DFT results

Q: What does DFT-r2SCAN give for LaNiBi (space group F-43m)?
A: The directionally averaged hole effective mass (harmonic mean) is 0.172 m_e.

Q: What does HSE12s give for Cd4HgTe5 (space group I-4m2)?
A: The theoretical bandgap energy is 1.20 eV.
Experimentally, Cd4HgTe5 (alloy, F-43m) has a band gap of 1.05 eV (300 K, optical transmission).

Q: What does DFT (LDA) give for Mo3VS2Se6 (space group Pm) (remark: doubtful: it includes the strain energy of another functional's geometry)?
A: The ΔHf is -0.80 eV/atom.

Q: What does DFT-PBEsol give for the (100) surface of ZrPt7Ge2 (space group I4/mmm) (8.0 Å film)?
A: The E_surf is 1.96 J m⁻².